Computed values

Task: estimate the B3LYP result for fluorite CaF2.
Answer: V/N 14 A^3/atom
In experiments on it, the volume is 13.59 Å³/atom (diffraction).

Q: What does DFT (LDA) give for tetragonal intermetallic CoGa3 in P42/mnm?
A: The V/N is 15 A^3/atom.
In experiments on it, the volume is 15.60 Å³/atom (diffraction).

Q: What does optB88-vdW give for zircon TbVO4?
A: The stiffness matrix element C33 is 308 GPa, the stiffness matrix element C44 is 45.7 GPa and the stiffness matrix element C66 is 15.9 GPa.
Experiment gives it a C66 of 13.1 GPa.

Q: What does r²SCAN+rVV10 give for hexagonal Ba4Ge3S9Cl2 in P63?
A: The lattice constant a is 9.787 Å and the c-axis length is 12.058 Å.
Experimentally, Ba4Ge3S9Cl2 (P63) has a = 9.82, c = 12.054 Å (hexagonal).

Q: What does r²SCAN+D3 give for cubic GdN (gadolinium nitride) in Fm-3m?
A: The lattice constant a is 4.953 Å.
As measured, it has a = 4.99 Å (NaCl type).

Task: estimate the optB86b-vdW result for CoF2 in P42/mnm.
Answer: E_f -1.8 eV/atom
Measurements on it find a formation enthalpy of -159 kcal/mol (single crystal, 298 K).

Q: What does DFT (PBE) give for P-phase NaNbO3?
A: The E_f is -2.5 eV/atom.
Measurements on it find a formation enthalpy of -1287 kJ/mol (orthorhombic, 298 K).

Task: estimate the revPBE+D3 result for orthorhombic CsDyCdSe3 (cesium dysprosium cadmium selenide) in Cmcm.
Answer: E_f -1.3 eV/atom

Q: What does r²SCAN+U with independent particles and r²SCAN+U's gap give for triphylite (LiFePO4) (at the r2SCAN+U geometry)?
A: The ε_∞ is 3.02.

Task: estimate the rVV10 result for corundum-type Ti2O3 in R-3c.
Answer: total magnetic moment per atom 0.0 Bohr magnetons per atom

Q: What does B3LYP give for perovskite RbCoF3 (remark: in its own antiferromagnetic order)?
A: The total magnetic moment per atom is 0.0 Bohr magnetons per atom.

Task: estimate the hybrid DFT (HSE06) result for B20 FeGe in P213.
Answer: calculated bandgap energy 0.0 eV
When FeGe (P213) is measured, the band gap is 0 eV (a metal, no gap).

Task: estimate the rev-vdW-DF2 result for orthorhombic SmAlO3 (samarium aluminum oxide) in Pnma.
Answer: lattice constant a 5.313 Å, length of lattice vector b 7.495 Å and c-axis length 5.298 Å
Experimentally, it has a = 5.29, b = 7.474, c = 5.291 Å (diffraction, on the paper's own axes).

Task: estimate the hybrid DFT (HSE06) result for orthorhombic Ba2SiO4 in Pnma.
Answer: calculated E_g^dir 6.42 eV

Task: estimate the RPA result for monoclinic Li2CO3 (using the r²SCAN-relaxed structure).
Answer: cohesive energy 4.94 eV/atom

Task: estimate the HSEsol result for rhombohedral InF3 (indium fluoride) in R-3c.
Answer: calculated E_g^dir 6.37 eV
In experiments on it, the band gap is 8.2 eV.

Task: estimate the r²SCAN0 result for monoclinic Na2Zn3(SeO3)4 in C2/c.
Answer: calculated E_g^dir 6.41 eV

Q: What does revPBE+D3 give for SrGa2O4 in P21/c?
A: The E_f is -2.2 eV/atom.

Q: What does PBE0 give for CsCl-type TlBr in Pm-3m?
A: The calculated E_g^dir is 3.29 eV.
Measurements on TlBr (Pm-3m) find a smallest direct gap of 3.02 eV (CsCl structure, 4.2 K, X6+ to X6-).

Task: estimate the DFT (PBEsol) result for RbTi2(PO4)3 in R-3c.
Answer: shear modulus (isotropic average) 58.4 GPa, Young's modulus (isotropic average) 151 GPa, Poisson's ratio of a randomly oriented polycrystal 0.292, stiffness matrix element C11 169 GPa, stiffness matrix element C12 69.7 GPa and stiffness matrix element C13 104 GPa

Task: estimate the PBE+D3 result for cubic PbF2 (lead fluoride) in Fm-3m (remark: of the electrons alone, at long wavelengths).
Answer: RI 1.82 and linear birefringence 0.000
Experiment gives PbF2 (Fm-3m) a refractive index of 1.7415 (cubic, single crystal, at 1000 nm).

Q: What does BEEF-vdW give for ZrCl4 in P2/c?
A: The V/N is 31 A^3/atom.
Measurements on it find a volume of 27.82 Å³/atom (diffraction).

Task: estimate the PBE0 result for triclinic AgBiP2S6 in P-1 (remark: it relaxed far from the starting structure).
Answer: calculated E_g^dir 2.99 eV
Measurements on it find a band gap of 1.7 eV (powder, 295 K, diffuse reflectance).

Q: What does r²SCAN+D3 give for monoclinic CuHg(SeO3)2 in P21/c?
A: The μ_spin(Cu) is 0.68 Bohr magnetons.

Task: estimate the r²SCAN+rVV10 result for MgIn2S4 in Imma.
Answer: calculated E_g^dir 1.56 eV

Task: estimate the revTPSS result for c-BAs.
Answer: lattice constant a 4.770 Å
As measured, it has a = 4.78 Å (powder X-ray diffraction).

Task: estimate the DFT (PBEsol) result for monoclinic Ba3V4O13 (barium vanadium oxide) in C2/c (remark: of the electrons alone, at long wavelengths).
Answer: RI 1.89 and linear birefringence 0.0596

Task: estimate the BLYP result for cubic intermetallic LaPdBi in F-43m.
Answer: lattice constant a 7.103 Å
As measured, it has a = 6.82 Å.

Q: What does RPBE give for 1T-ZrS2 in P-3m1 (remark: it relaxed far from the starting structure)?
A: The ε_∞ is 6.35.
In experiments on ZrS2 (P-3m1), the electronic permittivity is 9.23 (CdI2 type, in the basal plane, 298 K, infrared reflectance).

Task: estimate the r²SCAN0 result for orthorhombic BaV2O6·H2O in P212121.
Answer: E_f -2.4 eV/atom

Task: estimate the RPBE result for rock-salt LaP in Fm-3m.
Answer: E_f -1.6 eV/atom
Experimentally, LaP (Fm-3m) has a formation enthalpy of -72.2 kcal/mol (NaCl type).

Q: What does r²SCAN+D3 give for tetragonal TlSe in I4/mcm?
A: The calculated bandgap energy is 0.2 eV.
Measurements on TlSe (I4/mcm) find a band gap of 0.74 eV (298 K).